DFT results

When HgMn₃Se₃Te (P3m1) (magnetic moments reversed on every other (112̄0) plane) is calculated with PBEsol, the calculated E_gap is 0.4 eV.

When Zn2Al2SiGeO8F2 (C2) is calculated with HSE06, the calculated E_gap is 5.2 eV.

When Mo₂CrN (P6₃/mmc) is calculated with r²SCAN, the total magnetic moment per atom is 0.7 μ_B/atom.

When LaTaO₄ (Pbca) (-1.2% equibiaxial strain in (001)) is calculated with PET-OMAD-S (machine-learned potential) (remark: doubtful), the volume per atom is 14 Å3/atom. In experiments on unstrained LaTaO4 (Pbca), the volume is 13.66 Å³/atom (diffraction).

When Ti₅WRu₄ (P4/mmm) is calculated with PET-OMat-S (machine-learned potential), the GH is 94.04 GPa, the isotropic Young's modulus in the Voigt–Reuss–Hill (VRH) scheme is 244.5 GPa, the elastic stiffness constant C11 is 357.9 GPa, the elastic stiffness constant C12 is 130.1 GPa, the elastic stiffness constant C13 is 124.2 GPa and the elastic stiffness constant C33 is 360.2 GPa.

When TiMnRh₂ (P4/mmm) is calculated with PET-OMat-S (machine-learned potential) (remark: not the ground state), the heat of formation is -0.6 eV per atom.

When CoCrRhSe₄ (Cm) (up-up-down spin configuration) is calculated with LDA (VWN), the calculated E_gap is 0.0 eV.

We ran r²SCAN on GeSc₂S₂Te₂ (Pmm2) and found that its volume per atom is 25 Å3/atom.

When GaSF (P3m1) (at 2 GPa) is calculated with HSE06+D3, the electron effective mass m* is 0.28 mₑ.

We ran DD-r2SCANH on Zn₄P₆N₁₂O (I4̄3m) and found that its calculated lowest direct band-gap energy E_dir is 5.456 eV.

We ran B3PW91 on La₂MoO₆ (I4̄2m) and found that its calculated E_gap is 5.2 eV. When it is measured, the band gap is 3.65 eV (powder, absorption edge from reflection spectrum).

We ran HSE06 on MnRuGe (P6₃/mmc) and found that its D(E) averaged from about 0.2 eV below to about 0.2 eV above EF is 0.304 states/eV per atom, its spin polarization near EF is 26.68 % and its largest single-site spin moment (m_max) is 3.930 Bohr magnetons.